Si3O3(PO4)2 in P1, (11-2) surface; r2SCAN+rVV10 (remark: may be polar); γ_surf 1.6 J/m²
cubic Hf₃N₄ in Fd3̄m, no. 227; r2SCAN meta-GGA; modulus of elasticity in shear 103 GPa; Young's modulus 269 GPa
MnHPO3·H2O in Cc, (010) surface; r2SCAN+U+rVV10; valence band maximum below the vacuum level 5.7 eV
tetragonal ThAl₄C₄ in I4/m, no. 87; r2SCAN meta-GGA; net magnetic moment μ 0.0 μB/atom
rhombohedral BiCuO₃ in R3c, no. 161; r2SCAN meta-GGA; maximum local magnetic moment 0.75 μB; net magnetization 0.00 T; magnetic energy difference ΔE = E_other − EFM (lowest-energy other order) -116 meV per magnetic atom
YB3O6 in P21/c, (001) surface; r2SCAN meta-GGA; valence band maximum below the vacuum level 6.8 eV
hexagonal CsMgI₃ in P6₃/mmc, no. 194, (101̄0)-oriented surface; r2SCAN+rVV10; valence band maximum below the vacuum level 5.5 eV
rhombohedral HfTaN₃ in R3̄, no. 148, (112̄0)-oriented surface; r2SCAN meta-GGA; γ_surf 1.8 J/m²
GeS2 in P42/nmc; rev-vdW-DF2; Wulff-averaged surface energy 0.29 J/m²; largest {hkl} Wulff area fraction 57 %; particle flatness (Wulff model) 2.76; elongation of the Wulff shape 1; sphericity of the Wulff shape 0.76; formation energy of a 5 nm nanoparticle -0.257 eV atom⁻¹
monoclinic Zn₇HfTaO₄N₅ in Cc, no. 9; r2SCAN meta-GGA; incompressibility 137 GPa
tetragonal ordered In₀.₂Ga₀.₈Sb in I4̄, no. 82; the study of doping limits (r2SCAN, against HSE06's band edges); n-type doping limit below the conduction band minimum -0.44 eV; EF − EV at the p-type doping limit -0.82 eV
LiHfPd in P4/nmm, interstitial H; r2SCAN meta-GGA; binding energy of a single interstitial H atom 0.84 eV; volume change on inserting one H atom 2.1 Å3; change in total magnetization of the cell upon insertion of one H atom 0.00 μB
rhombohedral MgTiSi₂Te₆ in R3, no. 146; r2SCAN meta-GGA; E_f -0.5 eV atom⁻¹
Cu2Ge3O8 in C2/m, (001) surface; r2SCAN+U+rVV10; valence band maximum below the vacuum level 7.1 eV
cubic Au₂HfAl in Fm3̄m, no. 225; DFT (PBEsol); modulus of elasticity in shear 23 GPa; Young's modulus 66 GPa
La10Os7Ir3Si10 in P-4m2; r2SCAN meta-GGA; ρ 9.16 g cm⁻³; decomposition energy (negative if stable) 13 meV/atom; cohesive energy 6.28 eV atom⁻¹; DOS at the Fermi level 0.56 per eV per atom
monoclinic Ca₂WTeO₈ in P2/c, no. 13; r2SCAN meta-GGA; electronic contribution to the dielectric constant from r2SCAN 3.60
monoclinic Cd₃In₂Sn₃O₁₂ in P2₁/m, no. 11; r2SCAN meta-GGA; cell volume per atom 12 Å³ per atom
monoclinic Ti₄V₂O₁₃ in C2/m, no. 12; r2SCAN+rVV10; cell volume per atom 12 Å³ per atom
tetragonal MgInAlS₄ in P4₁22, no. 91; r2SCAN+rVV10; net magnetic moment μ 0.0 μB/atom
orthorhombic W₂NiPt₃ in Pmma, no. 51, neutral Ni vacancy; r2SCAN meta-GGA; total magnetic moment change ΔM upon vacancy formation 0.00 μB
hexagonal ScGe in P6₃/mmc, no. 194, dilute Ga dopant; r2SCAN meta-GGA; enthalpy of solution of Ga 0.82 eV; solution enthalpy ΔH_sol of Ga at the solid solubility limit 1.06 eV; V(cell with one Ga solute) − V(pristine cell) 1.3 Å3; excess of the dissolution enthalpy at saturation over its element-referenced value 0.24 eV
triclinic Bi₂O(SeO₃)(SeO₄) in P1̄, no. 2; HSE06+D3; calculated energy band gap 4.2 eV
tetragonal ThSi in I4₁/amd, no. 141, (001)-oriented surface; r2SCAN+rVV10; γ_surf 1.4 J/m²
triclinic Mn₄(OH)₉F₇·H₂O in P1, no. 1; r2SCAN+rVV10; calculated energy band gap 1.4 eV
LiLa2AsO6 in R-3, (0001) surface; r2SCAN meta-GGA (remark: may be polar); γ_surf 1.3 J/m²
trigonal Sc₂Co₃Ga in P3̄m1, no. 164, (112̄0)-oriented surface; r2SCAN meta-GGA; workfunction 4.0 eV
E-phase TiNiSi, (112)-oriented surface, spin polarisation off; r2SCAN meta-GGA; workfunction 4.5 eV
monoclinic NaLiCaSiTe₄ in P2₁/m, no. 11; HSE06 hybrid DFT; calculated energy band gap 1.6 eV
rhombohedral Co₃Sn₂S₂ in R3̄m, no. 166; r2SCAN meta-GGA; cell volume per atom 15 Å³ per atom; vs measured: volume 15.54 Å³/atom (diffraction)
monoclinic Yb₂TaN₃ in C2/c, no. 15, (100)-oriented surface; r2SCAN meta-GGA (remark: may be polar); γ_surf 1.4 J/m²
tetragonal PdF₂ in I4/m, no. 87; r2SCAN meta-GGA; net magnetic moment μ 0.0 μB/atom